Simulation summary

r²SCAN gives a neutral Hf vacancy (site 3 of 4) in Hf4Zr2C3N3 (Pmm2) (24-atom cell) an average outward movement of the atoms coordinating the defect site of 0.116 Å and a maximum host-atom displacement of 0.145 Å.
mBEEF gives the point defect Au$_{Pd}$ (site 2 of 3) in Pd$_3$Ca$_4$Sb$_8$ (P$\bar{4}$m2) (substituted fraction x = 1/6) a density of states N(E) averaged over approximately E$_F$ ± 0.4 eV of 0.585 states/eV per atom.
HSE06 gives InMnCsCl$_6$(11$\bar{2}$0) surface (P312) (6.5 Å slab) a maximum local spin moment of 4.471 μB.
r²SCAN gives Se substituting for Mo in ZnMoO4 (P2/c) (1 in 4) an energy of substitution of 6.73 eV.
In experiments on Ag2BaGeS4 (tetragonal, I-42m), the band gap is 2.02 eV. HSE12 gives Ag$_2$BaGeS$_4$ (I222) a theoretical VBM–CBM gap of 2.01 eV.
PBEsol gives PtTi(100) surface (Pnma) (10.1 Å slab) a density of states N(E) averaged over approximately E$_F$ ± 0.2 eV of 1.068 states/eV per atom.
In experiments on Ga7Te10 (R32), the formation enthalpy is -958 kJ/mol (relying on a tabulated enthalpy of Ga₂Te₃, at 298 K, by the electromotive force method). SevenNet-0 (machine-learned potential) gives Ga$_7$Te$_{10}$ (R32) an E$_f$ of -0.36 eV per atom.
PBEsol+SOC gives CoUP$_2$(100) surface (P4/nmm) (3.6 Å slab) a WF of 4.42 eV.
MN15 predicts that the point defect N$_{O}$ in La$_2$O$_3$ (R$\bar{3}$c) (substituted fraction x = 1/18) has a theoretical HOMO-LUMO gap of 4.250 eV, a total magnetization of the cell of 1 μB and a maximum local spin moment of 0.521 μB.
DSH gives AlIn$_2$Sc$_4$N$_7$ (C2/m) a theoretical width of the largest electronic gap close to E$_F$ of 2.342 eV and a theoretical HOMO-LUMO gap of 2.342 eV.
SevenNet-0 (machine-learned potential) predicts that Sc3Ru3Ge2Si (P-62m) has a VRH shear modulus G of 38.52 GPa, an isotropic Young's modulus in the Voigt–Reuss–Hill (VRH) scheme of 106.6 GPa, an elastic stiffness c11 of 205.0 GPa, an elastic stiffness c12 of 139.6 GPa, an elastic stiffness c13 of 128.0 GPa and an elastic stiffness c33 of 178.9 GPa.
HSE06 gives the (010) surface of SrCaO4 (C2/m) (7.1 Å film) an average nearest-neighbour interatomic distance of 1.790 Å, a film thickness (nucleus to nucleus) of 4.841 Å and a minimum interatomic distance of 1.464 Å.